compound; symmetry; system; theory; remark; result; experimental value
rhombohedral HgZn₄As₃; R3̄m, No. 166; keeping the NaZn₄As₃ lattice; r2SCAN; -; DOS within ~0.2 eV of EF 0.260 states/eV per atom; -
CdMnSe2; Cm; -1.6% biaxial strain in the (001) plane; PBE0; -; calculated E_gap 2.82 eV; -
monoclinic CH₃F; P2₁/c, No. 14; -; HSE06+D3(BJ); doubtful; harmonic average of the effective mass of holes over crystal directions 2.747 m_0; -
tetragonal HfMnPd₆; P4/mmm, No. 123; -; PET-OMat-S (machine-learned potential); -; "Voigt–Reuss–Hill shear modulus 66.58 GPa; Hill Young's modulus EH 173.9 GPa; single-crystal elastic constant C11 207.6 GPa; single-crystal elastic constant C12 124.0 GPa; single-crystal elastic constant C13 121.9 GPa; single-crystal elastic constant C33 197.7 GPa"; -
hexagonal Zr₃PtPdNiCd₃; P6̄2m, No. 189; -; r2SCAN; -; average volume per atom 18.6 Å³ per atom; -
Sr2Mn2CP2; C2/m; -; r2SCAN; doubtful: the average over energy may be far from the value at the Fermi level itself, and can even change the other way; DOS within ~0.2 eV of EF 0.605 states/eV per atom; -
rhombohedral As₄Te₃; R3̄m, No. 166; keeping the As₄Se₃ lattice; r2SCAN+D3(BJ); -; "avg. NN distance rNN 2.706 Å; average distance from the Te site to its first coordination shell 2.818 Å"; -
tetragonal Ag₂MnSnS₄; I4̄, No. 82; -; HSE06; -; calculated E_gap 1.87 eV; Ag2MnSnS4 (monoclinic): band gap 2.0 eV
MnFe8Pt2Pd; Amm2; +4.5% shear strain between [001] and [010]; r2SCAN+rVV10; not the ground state; "near-EF spin polarization -58.53 %; largest on-site spin moment 3.853 Bohr magnetons"; -
cubic K₂RuI₆; Fm3̄m, No. 225; -; r2SCAN; -; magnetization M 0.22 μB per atom; -
hexagonal silicon dioxide; P6₂22, No. 180; -; GLLB-SC; -; effective mass of electrons 0.57 m_0; SiO2 (amorphous): electron mass 0.5 m_e (film, tunnelling effective mass, thermally grown thin oxide, Fowler-Nordheim tunnelling)
orthorhombic carbon dioxide; Pbcn, No. 60; under 1.5 GPa; SCAN0; -; calculated smallest direct gap 9.492 eV; -
tetragonal Sr₄PBiS; I4mm, No. 107; under 1 GPa; HSE06; -; average volume per atom 34.3 Å³ per atom; -
monoclinic ordered SrMg₀.₅Hg₁.₅; Cm, No. 8; keeping the Sr₂MgIn₃ lattice; PBEsol; -; calculated E_gap 0.00 eV; -
ZrSe3; P21/m; +1.5% shear strain between [010] and [100]; HSE06+D3; -; calculated E_gap 1.08 eV; unstrained ZrSe3 (P21/m): band gap 1.1 eV (single crystal, 295 K, optical absorption)
tetragonal TiCoNi₂; P4/mmm, No. 123; -; mBEEF; -; average volume per atom 11.3 Å³ per atom; -
Ir7Pb; Fm-3m; -; SG4; -; formation energy 0.26 eV per atom; -
ZrTi4Se10; P-3m1; at 3 GPa; LDA; -; DOS within ~0.4 eV of EF 0.376 states/eV per atom; -
BaLaFeRuO6; I-4; -; PBEsol; doubtful: a missing or small moment may come from starting with too little spin, or none; formation energy -2.17 eV per atom; -
Nb3Fe8Zn; P3m1; -; SCAN+rVV10; "not the ground state; doubtful: it includes the strain energy of another functional's geometry"; formation energy -0.03 eV per atom; -
Mg2Hf2SbAs; Cmcm; -; r2SCAN; -; longest center-to-vertex distance in the Mg coordination polyhedron 3.258 Å; -
rhombohedral digadolinium carbide; R3̄m, No. 166; -1% [0001] uniaxial strain; HSE06; -; calculated E_gap 0.00 eV; -
tetragonal HgRhSi₂; P4/nmm, No. 129; -; HSE06; -; average volume per atom 16.2 Å³ per atom; -
triclinic C₁₂H₁₄N₄O₆Hg; P1̄, No. 2; -; rVV10; -; average volume per atom 9.7 Å³ per atom; -
tetragonal lithium hexafluorotitanate; P4₂/mnm, No. 136; under 6 GPa; M08-HX; -; calculated smallest direct gap 10.84 eV; -
Ba2TiSTe2Se; Immm; -; r2SCAN; -; formation energy -1.82 eV per atom; -
Ti2SnHfS8; P3m1; -; r2SCAN+rVV10; -; effective mass of electrons 0.95 m_0; -
WMoP2As2; Cm; -; LDA; doubtful: it includes the strain energy of another functional's geometry; formation energy -0.40 eV per atom; -
rhombohedral K₄NiP₂; R3̄m, No. 166; -; r2SCAN; "not the ground state; doubtful"; harmonic average of the effective mass of holes over crystal directions 3.392 m_0; -
monoclinic HfTa₂Pt₂S₁₀; C2/m, No. 12; -; BEEF-vdW; doubtful: it includes the strain energy of another functional's geometry; formation energy -0.84 eV per atom; -
tetragonal LiZnCdGaSe₄; I4̄, No. 82; +1.5% biaxial strain parallel to (110); GLLB-SC; -; effective mass of electrons 0.17 m_0; -
Ti2Sn2S5Se3; P3m1; -; r2SCAN; doubtful: it includes the strain energy of another functional's geometry; formation energy -0.92 eV per atom; -